DFT results

Q: What does r²SCAN give for tetragonal RhCo3Ni2Ga6 (space group I4/mmm) (at the lattice parameters of RhCo3Ni2Al6) (remark: doubtful)?
A: The largest local spin magnetic moment μ_spin is 1.115 μ_B.

Q: What does HSE06 give for FeAlSe3 (space group Cmc21)?
A: The largest local spin magnetic moment μ_spin is 1.346 μ_B.

Q: What does LDA give for orthorhombic CdMnSSe (space group Pmm2)?
A: The largest local spin magnetic moment μ_spin is 4.067 μ_B.

Q: What does PBEsol give for rhombohedral MoSbF6 (space group R-3)?
A: The largest local spin magnetic moment μ_spin is 2.454 μ_B, the median energy of optical transitions is 7.197 eV and the hole effective mass (harmonic mean over directions) is 3.332 mₑ.

Task: estimate the SOGGA result for monoclinic Li2MnZrSe4 (space group P2/m) (spins antiparallel between neighbouring (010) planes).
Answer: largest local spin magnetic moment μ_spin 4.184 μ_B

Q: What does HSE06 give for tetragonal Cs2MnF2Br4 (space group I4/mmm) (at the lattice parameters of Cs2MnF2Cl4)?
A: The largest local spin magnetic moment μ_spin is 3.230 μ_B.

Q: What does PBEsol give for tetragonal TaMnCo2 (space group P4/mmm) (spiral magnetic structure, 120° turn angle) (remark: doubtful)?
A: The largest local spin magnetic moment μ_spin is 1.616 μ_B and the energy difference ΔE with respect to the FM-initialised solution is 50.80 meV per Mn atom.

Task: estimate the HSE06 result for tetragonal K2MnCl4Br2 (space group I4/mmm) (ε_[001] = +1.2%, uniaxial).
Answer: largest local spin magnetic moment μ_spin 3.126 μ_B

Task: estimate the HLE17 result for cubic cesium manganese chloride (biaxially strained by -1.5% in the (001) plane).
Answer: largest local spin magnetic moment μ_spin 4.568 μ_B

Q: What does HSE12s give for trigonal Rb2MoF6 (space group P-3m1) (at the lattice parameters of Cs2MoF6) (remark: doubtful: the cells may be in different spin or electronic states, so their differences needn't come from the stated change)?
A: The largest local spin magnetic moment μ_spin is 1.763 μ_B.

Task: estimate the PBEsol result for cubic Gd2Sn2O7 (gadolinium stannate) (space group Fd-3m) (+5.4% [110]/[001] shear strain).
Answer: largest local spin magnetic moment μ_spin 6.784 μ_B, energy difference ΔE with respect to the unstrained lattice 10.65 meV atom⁻¹ and shear stress σs 4.836 GPa
In the lab, unstrained Gd2Sn2O7 (pyrochlore, Fd-3m) shows an ordered moment of 6 μB (for Gd, 0.1 K, powder neutron diffraction).

Q: What does PBEsol give for rhombohedral Cd2CrAl3O8 (space group R-3m)?
A: The largest local spin magnetic moment μ_spin is 2.421 μ_B.

Task: estimate the PBEsol result for MnRe2O8 (space group P-3m1) (+0.5% biaxial strain in the (0001) plane) (remark: not the ground state).
Answer: largest local spin magnetic moment μ_spin 4.658 μ_B

Task: estimate the PBEsol+U result for orthorhombic NiGaF5 (space group Immm) (at the lattice parameters of ZnGaF5).
Answer: largest local spin magnetic moment μ_spin 1.823 μ_B

Task: estimate the PBEsol result for orthorhombic V4HgO10 (space group Amm2) (at the lattice parameters of V4ZnO10).
Answer: largest local spin magnetic moment μ_spin 0.483 μ_B

Q: What does r²SCANh give for tetragonal Sr2CrTaO6 (space group I4/m) (remark: not the ground state)?
A: The largest local spin magnetic moment μ_spin is 2.806 μ_B and the median energy of optical transitions is 9.213 eV.

Q: What does PBEsol give for tetragonal Zr5Mn4Ru (space group P4/mmm)?
A: The largest local spin magnetic moment μ_spin is 0.936 μ_B.

Task: estimate the r²SCAN+rVV10 result for cubic Rb2CoF6 (space group Fm-3m) (ε_[001] = -3.6%, uniaxial).
Answer: largest local spin magnetic moment μ_spin 3.462 μ_B, energy difference ΔE with respect to the unstrained lattice 1.467 meV atom⁻¹ and uniaxial tensile stress (negative in compression) -0.773 GPa

Q: What does HSE06 give for monoclinic Ca2V3O8 (space group C2/m)?
A: The largest local spin magnetic moment μ_spin is 0.851 μ_B.

Task: estimate the PBEsol result for V2CrC6 (space group P6/mmm) (on the lattice of V2CrB6) (remark: doubtful).
Answer: largest local spin magnetic moment μ_spin 1.144 μ_B

Task: estimate the TASK result for LaGdO3 (space group P2/c).
Answer: largest local spin magnetic moment μ_spin 6.748 μ_B

Task: estimate the PBEsol result for K2MnGeF6 (space group R-3) (spins parallel).
Answer: largest local spin magnetic moment μ_spin 4.504 μ_B

Q: What does HSE06 give for tetragonal CsKMnCl4Br2 (space group I-4m2)?
A: The largest local spin magnetic moment μ_spin is 3.402 μ_B.

Q: What does rev-vdW-DF2 give for trigonal Ta2WVSe8 (space group P3m1)?
A: The largest local spin magnetic moment μ_spin is 0.894 μ_B.